{"formula": "AlB7N8", "sg": "Pmm2", "xc": "PBE+D3(BJ)", "formation enthalpy [eV atom⁻¹]": -1.1}
{"formula": "B27 TiSi", "case": "+1.5% uniaxial deformation along [001]", "xc": "AM05", "theoretical energy band gap [eV]": 0.0, "experiment": "unstrained TiSi (Pnma): band gap 0 eV (metallic, no gap)"}
{"formula": "Cr2OSeI2", "sg": "Pmm2", "xc": "rev-vdW-DF2", "a [Å]": 3.517, "b-axis lattice constant [Å]": 4.780, "c-axis length [Å]": 8.469, "calculated density [g/cm³]": 5.280, "mean nearest-neighbor separation [Å]": 2.394}
{"formula": "MnFeCo6", "sg": "P4/mmm", "xc": "DFT-PBE", "total magnetic moment per atom [μB per atom]": 0.7}
{"formula": "Al4In3P5As2", "sg": "Cm", "xc": "DFT-PBE", "theoretical Eg (direct) [eV]": 1.147}
{"formula": "sudburyite (PdSb)", "sg": "P63/mmc", "xc": "DFT-PBE", "theoretical energy band gap [eV]": 0.0, "experiment": "band gap 0 eV (B8_1, a metal, no gap)"}
{"formula": "Zr3Si", "sg": "P42/n", "xc": "r²SCAN+SOC", "remark": "doubtful: it includes the strain energy of another functional's geometry", "formation enthalpy [eV atom⁻¹]": -0.6, "experiment": "formation enthalpy -52 kcal/mol (single crystal, 298.15 K)"}
{"formula": "HfZrO4", "sg": "C2/m", "xc": "MACE-MPA-0+D3(BJ) (machine-learned potential)", "volume per atom [Å^3/atom]": 14}
{"formula": "ordered In0.625Al0.375P0.5As0.5", "sg": "Cm", "xc": "PBE+D3(BJ)", "formation enthalpy [eV atom⁻¹]": -0.3}
{"formula": "HfZr2TiO8", "sg": "C222", "case": "-1% uniaxial strain along [100]", "xc": "DFT-r2SCAN", "maximum distance from Hf to its first-shell neighbors [Å]": 2.079, "average lateral strain [%]": 0.417}
{"formula": "GaInO3", "sg": "Cm", "case": "-0.8% uniaxial deformation along [001]", "xc": "DFT-r2SCAN", "directionally averaged hole effective mass (harmonic mean) [m0]": 1.853, "energy relative to the unstrained structure [meV per atom]": 0.370, "σ (uniaxial, tension positive) [GPa]": -1.207}
{"formula": "α-PbCsBr3", "xc": "LAK", "volume per atom [Å^3/atom]": 43, "experiment": "volume 40.45 Å³/atom (diffraction)"}